According to PBE+D3(BJ), HfPtSe4 [P2/m] (+1.5% biaxial strain in the (100) plane) has a volume of 22.7 Å³ per atom.
At the PBEsol level, cubic spinel CuRh2O4 (+0.75% uniaxial strain along [110]) shows a volume of 10.9 Å³ per atom. Measurements on unstrained CuRh2O4 (I41/amd) find a volume of 10.76 Å³/atom (295 K, diffraction).